Simulation summary

Compound  Space group  Method  Result  measured
Zr<sub>5</sub>C<sub>4</sub>N  No. 71  DFT (r2SCAN)  imaginary part of the interband dielectric function at 3 eV 10; imaginary part of the interband dielectric function at 5 eV 11  -
CeNi(BO<sub>3</sub>)<sub>2</sub>  No. 148  r2SCAN+U  hole effective mass in the ab plane 4.4 m₀; effective mass of holes in the c direction 9.3 m₀  -
Na<sub>3</sub>PuBr<sub>6</sub>  No. 146  r2SCAN+rVV10  minimum plutonium–bromine bond distance d<sub>min</sub> 2.87 Å; minimum sodium–bromine bond distance d<sub>min</sub> 2.89 Å  -
Hf<sub>2</sub>MoRu<sub>5</sub>B<sub>2</sub>  No. 127  DFT (r2SCAN)  number of 2p electrons per boron atom in filled states 2.5; DOS-weighted average of E − E<sub>F</sub> over occupied B 2p states -4.50 eV  -
Ba<sub>2</sub>Zr<sub>2</sub>O<sub>5</sub>  No. 74  DFT (r2SCAN)  electronic density of states at the Fermi level N(E<sub>F</sub>) 0.045 per eV per atom  -
Ba4AsH5  C2/m  r2SCAN+rVV10  ΔE<sub>f</sub> -0.76 eV atom⁻¹  -
Sc<sub>2</sub>NiPd  No. 123  DFT (r2SCAN)  ρλ along the worst axis 7.73 ×10⁻¹⁶ Ω m²  -
ZrIrGa  P-62m  DFT (r2SCAN)  volume-normalized absorption cross section of a small nanosphere in water (400–700 nm) 9.3 μm²/μm³; volume-normalized absorption cross section of a small nanosphere in water (700–1350 nm) 6.7 μm²/μm³  -
PbSc<sub>2</sub>S<sub>4</sub>  No. 62  DFT (r2SCAN)  minimum scandium–sulfur bond distance d<sub>min</sub> 2.55 Å; minimum lead–sulfur bond distance d<sub>min</sub> 3.05 Å  -
Ba<sub>4</sub>GdTc<sub>3</sub>O<sub>12</sub>  No. 12  DFT (r2SCAN)  minimum technetium–oxygen bond distance d<sub>min</sub> 1.90 Å; minimum gadolinium–oxygen bond distance d<sub>min</sub> 2.24 Å; minimum barium–oxygen bond distance d<sub>min</sub> 2.71 Å  -
EuZn<sub>2</sub>Sb<sub>2</sub>  No. 164  r2SCAN+rVV10  μ<sub>0M</sub> 0.63 T; degree of spin polarisation at the Fermi energy 80 %  saturation moment per atom = 1.44 μB (trigonal CaAl2Si2-type, single crystal, in a saturating field, 2 K, SQUID magnetometry)
SrPd<sub>3</sub>Ge<sub>2</sub>  No. 74  DFT (r2SCAN)  bulk modulus K 106 GPa  -